Computed values

W4Ag (I4/mmm) by r²SCAN -> unit-cell parameter a 3.243 Å, c-axis length 15.45 Å, crystallographic density D_x 17.24 g/cm³, mean nearest-neighbour distance 2.705 Å
Sc4O (Pm-3m) by r²SCAN -> lowest zone-center optical phonon frequency (negative if imaginary) 213.9 cm-1
LaCuPdAu (Pmmm) by vdW-DF3-opt1 -> cell volume per atom 19.4 Å^3/atom
ordered Hg0.25Zn0.75S0.25Te0.75 (P3m1), +2.4% biaxial strain in the (10-10) plane, other dimensions held by GAM (remark: without LO-TO splitting) -> highest-frequency Γ mode without LO–TO splitting 257 cm-1
Al2Se2ClBr (Cm) by r²SCAN+D3(BJ) -> enthalpy of formation -1.28 eV per atom
L12 Pt3Cd, on the lattice of Pt3Ag by HSE06 -> calculated band gap E_g 0.00 eV
As5P3 (P3m1) by r²SCAN (remark: doubtful: it includes the strain energy of another functional's geometry) -> ΔE_mix vs. P-3m1 P and P-3m1 As 37.61 meV/atom
Hf2V3Pt (R-3m) by PBEsol+DMFT -> largest long-lived d-shell local moment in the paramagnetic state 0.239 Bohr magnetons, largest instantaneous d-shell moment m_inst 1.914 Bohr magnetons, m*/m_band 1.252
orthorhombic copper germanium selenide, -1% biaxial strain in the (001) plane by GGA-PBEsol -> cell volume per atom 21.0 Å^3/atom; vs observed: unstrained Cu2GeSe3 (Cc): volume = 21.48 Å³/atom (293 K, diffraction)
ZnBiInS4 (Imma) by HSE06 -> calculated min. direct gap 2.269 eV
Sr3CaO4 (Pm-3m), +0.5% uniaxial strain along [001] by RS-DDH -> calculated min. direct gap 5.625 eV
Rb2YScSe2S2 (P2/m) by vdW-DF2 -> direction-averaged hole mass m_h (harmonic mean) 0.494 m_0, polycrystalline shear modulus in the Voigt-Reuss-Hill approximation 25.19 GPa, Young's modulus (Voigt–Reuss–Hill average) 62.47 GPa, highest Gamma-point phonon wavenumber of the calculated cell 251.1 cm-1, mixing energy relative to Rb2YScSe4 and Rb2YScS4 in the P2/m structure 6.107 meV/atom, Voigt-Reuss-Hill Poisson ratio ν_VRH 0.240
In7N3Sb4 (R3), at 2 GPa by HSE06 -> calculated band gap E_g 0.00 eV
YFe2GeSi (I4mm), +1.5% biaxial strain in the (001) plane, other dimensions held by MACE-MPA-0 (machine-learned potential) -> lowest zone-center optical phonon frequency (negative if imaginary) 104.9 cm-1
zirconium germanate (Cmmm) by r²SCAN -> electron effective mass m* 0.40 m_0
HfSi3CGe3 (Pmm2) by LAK -> enthalpy of formation 0.12 eV per atom
In4NAs3 (Pmm2), on the lattice of In4NP3 by GGA-PBEsol -> lowest zone-center optical phonon frequency (negative if imaginary) 28.92 cm-1
Sr2ScNbO6 (Fm-3m) by r²SCAN+D3(BJ)-ATM -> electron effective mass m* 0.62 m_0
Cs2CaS2 (Ibam) by LDA -> calculated band gap E_g 2.25 eV
orthorhombic silver aluminum oxide, +4.5% uniaxial strain along [001], other dimensions held by SCAN0 -> calculated min. direct gap 3.501 eV
SrZn2AlSi (Imm2) by r²SCAN -> cell volume per atom 19.5 Å^3/atom
La2GaSi2Ge (P-6m2) by PET-OMat-S (machine-learned potential) -> C44 52.55 GPa, Voigt-Reuss-Hill Poisson ratio ν_VRH 0.285, longitudinal sound velocity v_l (polycrystalline) 4.290 km/s, v_t (polycrystal) 2.354 km/s, Debye temperature Θ_D from the average sound velocity 275.9 K
TaPd6Al (P4/mmm) by r²SCAN+SOC -> cell volume per atom 14.8 Å^3/atom
RbLiS (F-43m) by LDA -> lowest zone-center optical phonon frequency (negative if imaginary) 155.7 cm-1